Calculated properties

Formula	Symmetry	Case	measured	Method	Remark	Result
tetradymite-type Sb2SeTe2	-	Si_Te center, substitution level 1/14	undoped Sb2SeTe2 (R-3m): band gap = 0.34 eV (296 K, optical transmission)	PBEsol+D3(BJ)	-	theoretical widest gap in the density of states around E_F 0.290 eV
Y2Co2Ga(100)	Cmmm, orthorhombic	3.7 Å thin film	-	r2SCAN	doubtful	surface energy per unit area 1.37 J m⁻²